compound, space group, theory, result, experiment
C4H6Cl4Cu4N4, "P2_1/c, No. 14", r²SCAN+rVV10 shifted to the HSE06 gap, "refractive index at 589 nm at 26° to the c axis 1.71; index of refraction at 589 nm along a principal axis tilted 18° from a 1.42; n (E ∥ b, λ = 589 nm) 1.66", -
C36H30Br2MnO2P2, P1, r²SCAN+rVV10 shifted to the HSE06 gap, principal refractive index at 589 nm (46° from b) 1.74; index of refraction at 589 nm along a principal axis tilted 17° from a 1.80; refractive index at 589 nm at 24° to the c axis 1.82, -
BaYF5, "C2/c, No. 15", r²SCAN shifted to the HSE06 gap, "index of refraction at 589 nm along a principal axis tilted 38° from a 1.54; refractive index at 589 nm at 41° to the c axis 1.55; n (E ∥ b, λ = 589 nm) 1.55", -
Li5FeSi2O8, "C2, No. 5", r²SCAN+U shifted to the HSE06 gap, "refractive index at 589 nm at 34° to the c axis 1.67; index of refraction at 589 nm along a principal axis tilted 34° from a 1.69; n (E ∥ b, λ = 589 nm) 1.71", -
AmMo(PO4)2, "C2/m, No. 12", r²SCAN+U shifted to the HSE06 gap, principal refractive index at 589 nm (39° from b) 1.79; refractive index at 589 nm at 41° to the c axis 1.88; refractive index at 589 nm at 49° to the c axis 2.21, -
Pa2PuO7, "R-3m, No. 166", r²SCAN shifted to the HSE06 gap, ordinary refractive index at 589 nm 2.28; refractive index for 589 nm light polarised parallel to the c-axis 2.33, -
CsTbGeBr6, P312, r²SCAN+rVV10 shifted to the HSE06 gap, ordinary refractive index at 589 nm 1.96; refractive index for 589 nm light polarised parallel to the c-axis 1.91, -
Ca4CdO5, "I4/m, No. 87", r²SCAN shifted to the HSE06 gap, ordinary refractive index at 589 nm 1.94; refractive index for 589 nm light polarised parallel to the c-axis 1.95, -
wurtzite boron monoarsenide, -, r²SCAN shifted to the HSE06 gap, ordinary refractive index at 589 nm 3.03; refractive index for 589 nm light polarised parallel to the c-axis 3.14, "BAs (F-43m): refractive index 3.29 (at 657 nm, Fabry-Perot interference)"
BaZnOTe, "P3m1, No. 156", r²SCAN+rVV10 shifted to the HSE06 gap, ordinary refractive index at 589 nm 2.67; refractive index for 589 nm light polarised parallel to the c-axis 2.27, -
ScIn3F6, "I4/m, No. 87", r²SCAN shifted to the HSE06 gap, ordinary refractive index at 589 nm 2.08; refractive index for 589 nm light polarised parallel to the c-axis 2.05, -
KTiBr4, "P-1, No. 2", r²SCAN+U+rVV10 shifted to the HSE06 gap, index of refraction at 589 nm along a principal axis tilted 22° from a 1.86; refractive index for 589 nm light polarised parallel to the c-axis 1.96; principal refractive index at 589 nm (31° from b) 2.07, -
Tl2AgScCl6, "I4/m, No. 87", r²SCAN+rVV10 shifted to the HSE06 gap, ordinary refractive index at 589 nm 2.01; refractive index for 589 nm light polarised parallel to the c-axis 2.02, -
CuRe2O8·4H2O, P-1, r²SCAN+rVV10 shifted to the HSE06 gap, index of refraction at 589 nm along a principal axis tilted 29° from a 1.72; principal refractive index at 589 nm (56° from b) 1.75; refractive index at 589 nm at 14° to the c axis 1.76, -
KTi2H2F11, "P-1, No. 2", r²SCAN shifted to the HSE06 gap, index of refraction at 589 nm along a principal axis tilted 36° from a 1.49; principal refractive index at 589 nm (32° from b) 1.50; refractive index at 589 nm at 47° to the c axis 1.51, -
In2NpO6, "P4_2/mnm, No. 136", r²SCAN shifted to the HSE06 gap, ordinary refractive index at 589 nm 2.15; refractive index for 589 nm light polarised parallel to the c-axis 2.25, -
C4H10CuIN2, "C2/m, No. 12", r²SCAN+rVV10 shifted to the HSE06 gap, "n (E ∥ b, λ = 589 nm) 1.76; refractive index at 589 nm approximately along c* 1.79; index of refraction at 589 nm along a principal axis tilted 5° from a 1.86", -
LaAsO3, "R3m, No. 160", r²SCAN shifted to the HSE06 gap, ordinary refractive index at 589 nm 1.85; refractive index for 589 nm light polarised parallel to the c-axis 1.80, -
HfZr3S8, "R-3m, No. 166", r²SCAN+rVV10 shifted to the HSE06 gap, ordinary refractive index at 589 nm 3.44; refractive index for 589 nm light polarised parallel to the c-axis 2.80, -
HgV2(P2O7)2, "P-1, No. 2", r²SCAN+U shifted to the HSE06 gap, index of refraction at 589 nm along a principal axis tilted 39° from a 1.77; principal refractive index at 589 nm (49° from b) 1.80; principal refractive index at 589 nm (42° from b) 1.86, -
Ca3InN3, Cmcm, r²SCAN shifted to the HSE06 gap, "refractive index na at 589 nm 3.81; n (E ∥ b, λ = 589 nm) 2.50; refractive index for 589 nm light polarised parallel to the c-axis 2.47", -
LiAgPd2F8, "Cmmm, No. 65", r²SCAN shifted to the HSE06 gap, "refractive index na at 589 nm 2.37; n (E ∥ b, λ = 589 nm) 2.04; refractive index for 589 nm light polarised parallel to the c-axis 2.81", -
defect chalcopyrite cadmium selenogallate, -, r²SCAN+rVV10 shifted to the HSE06 gap, ordinary refractive index at 589 nm 2.78; refractive index for 589 nm light polarised parallel to the c-axis 2.77, -
BiCuTeO6, "P2/c, No. 13", r²SCAN shifted to the HSE06 gap, "index of refraction at 589 nm approximately perpendicular to the bc-plane 2.51; refractive index at 589 nm at 4° to the c axis 3.12; n (E ∥ b, λ = 589 nm) 3.22", -